Compound  Space group  Case  experimental value  Theory  Remark  Result
trigonal Ga2InScO6  P-3m1  (10-10) surface, film 8.6 angstroms in thickness  -  PBEsol  -  calculated minimum direct band gap 1.889 eV
tetragonal Ni2LuB2C  I4/mmm  (100) surface, film 3.4 angstroms in thickness  -  PBEsol  -  work function 4.62 eV
GaAl5Sb6  P3m1  neutral Li interstitial, 36-atom cell, from the pure elements  -  SCAN  doubtful: it includes the strain energy of another functional's geometry  E_f 0.34 eV
rhombohedral AlScYLaO6  R3  Ba-for-La substitution, 1 of 4 replaced  -  PBEsol  doubtful: it includes the strain energy of another functional's geometry  substitution energy E_sub 3.87 eV
bcc Au  -  (110) surface, film 4.7 angstroms in thickness  Au (Fm-3m): mean surface energy 1.35 J/m²  PBEsol  doubtful: it includes the strain energy of another functional's geometry  γ_surf 1.14 J m⁻²
hexagonal Zr3O  P6_322  -  -  r²SCAN  -  N(E) within ~0.4 eV of E_F 0.613 states/eV per atom
TiNiSi2  P4/mmm  neutral Ti vacancy, 32-atom cell  -  PBEsol  -  N(E) within ~0.4 eV of E_F 0.510 states/eV per atom
WSeTe  -  freestanding sheet  -  PBE  -  unit cell dimension a 3.437 angstrom; vertical height h between the lowest and highest atoms 3.497 angstrom
matlockite-type BaFCl  P4/nmm  (100) surface, film 11.1 angstroms in thickness  -  HSE06@PBE  -  calculated minimum direct band gap 6.185 eV
NbNi3  Pmmn  neutral Ni vacancy (site 2 of 2), 32-atom cell, Ni-rich  -  r²SCAN  doubtful: it includes the strain energy of another functional's geometry  E_f 1.79 eV
Hf4CN3  Cmmm  Mo substituting for Hf (next to 2 C and 4 N), 1 in 16  -  PBEsol  -  N(E) within ~0.4 eV of E_F 0.260 states/eV per atom
MnP-type PdSi  Pnma  neutral Si monovacancy, Si-rich limit, 32-atom supercell  -  r²SCAN  -  E_f 0.65 eV
MnP-type NiSi  Pnma  (100) surface, 7.7 Å film  -  SevenNet-0 (machine-learned potential)  -  γ_surf 1.70 J m⁻²
orthorhombic Si3Ge2C3  Cmm2  -  -  PBE  -  highest Gamma-point phonon wavenumber of the calculated cell 666.1 cm⁻¹; mixing enthalpy with respect to P-43m Si5C3 and P-43m Ge5C3 24.44 meV atom⁻¹
trigonal GaIn2Sb3  P3m1  -  -  PBEsol  -  frequency of the lowest Γ-point optical mode (negative values denote imaginary frequencies) 32.16 cm⁻¹
NaCl-type SrTe  -  -  smallest direct gap 3.6 eV (optical spectroscopy)  PBEsol  -  calculated minimum direct band gap 2.347 eV